Calculated properties

PBEsol+U gives NiNd2O4 (I4/mmm, #139) (remark: not the ground state) a largest spin moment on one atom of 2.866 μB. In the lab, NiNd2O4 (P42/ncm) shows an ordered moment of 3.2 μB (for Nd, at 1.5 K, by neutron diffraction, on a polycrystal). PW91 predicts that AlIn2P2As (P3m1, #156) ((0001)-plane biaxial strain: +3%) has a calculated smallest direct gap of 0.436 eV. GW (G0W0@PBE) gives titanium dioxide (P42/nmc, #137) (at the lattice parameters of HfO2) a calculated smallest direct gap of 3.200 eV. Experimentally, unstrained TiO2 (anatase, I41/amd) has a smallest direct gap of 3.5 eV. PET-MAD-S 1.6 (machine-learned potential) gives Sn3C3Si2 (P3m1, #156) (remark: without LO-TO splitting) a top optical phonon of 643 cm-1. PBE gives silica (C2/c, #15) (uniaxially strained by +3% along [001]) a volume of 16 Å³/atom. In the lab, unstrained SiO2 (C2/c) shows a volume of 17.22 Å³/atom (diffraction). r²SCAN predicts that Ru2FeSn (Fm-3m) has an energy of formation of -0.1 eV/atom. LDA gives Cr2SeTe (Amm2, #38) a net moment of 0.0 μB/atom. LDA gives GeHf2N4 (P21/m) a mean distance from the Hf site to its 4 nearest neighbours of 2.040 Å. PBEsol predicts that Zr3HfCN3 (Amm2, #38) has a calculated band gap of 0.0 eV. PBEsol gives Ti4NiMgO8 (F-43m, #216) (at the lattice parameters of MgNiCr4O8) a mean distance to the nearest neighbour of 1.936 Å and a mean distance from the Ti site to its 6 nearest neighbours of 1.999 Å. PET-OMat-S (machine-learned potential) predicts that PbMgLi2Ge2 (R3m, #160) has a bulk modulus of 37 GPa. SevenNet-0 (machine-learned potential) predicts that WHfO5 (Pm, #6) ((100)-plane biaxial strain: +0.75%) has a volume of 14 Å³/atom. r2SCAN+D3(BJ) predicts that a freestanding sheet of Sb3In2GaSe6Te3 (remark: doubtful) has an electron affinity of 4.1 eV. PBE predicts that Cu2Pt (C2/m, #12) has a volume of 13 Å³/atom. MS2 predicts that Zn4SeTe3 (P-4m2) (remark: doubtful: it includes the strain energy of another functional's geometry) has an energy of formation of -0.4 eV/atom. rev-vdW-DF2 gives InAu3Pd (P3m1, #156) a density of states within about 0.2 eV of the Fermi level of 0.364 states/eV per atom. r²SCAN predicts that Ni4Si3Ge (Pm, #6) ((010)-plane biaxial strain: -3.6%) has a volume of 12 Å³/atom. PBEsol gives a freestanding sheet of Zr2S3Se (at the lattice parameters of Mo2S3Se) a density of states within about 0.2 eV of the Fermi level of 0.435 states/eV per atom. PBEsol gives Fe3Se4 (C2/m) (+0.8% biaxial strain in the (010) plane) a volume of 16 Å³/atom. Experiment gives unstrained Fe3Se4 (C2/m) a volume of 17.70 Å³/atom (diffraction). PET-OMat-S (machine-learned potential) predicts that NiCo3GeSi3 (Pm, #6) has a shear modulus (Hill average) of 83.02 GPa and a Young's modulus (Hill average) of 214.6 GPa. PBE predicts that RuZrBa2O6 (Fm-3m, #225) has an energy of formation of -2.5 eV/atom. PET-OMAD-S (machine-learned potential) gives NbVCN (P3m1, #156) an elastic constant C44 of 159.2 GPa. r2SCAN+rVV10 predicts that In4Se3S (Cm) has a hole mass (harmonic mean over directions) of 0.253 m_e. MACE-MPA-0 (machine-learned potential) predicts that MgLu2Ga (Fm-3m) has a bulk modulus of 56 GPa.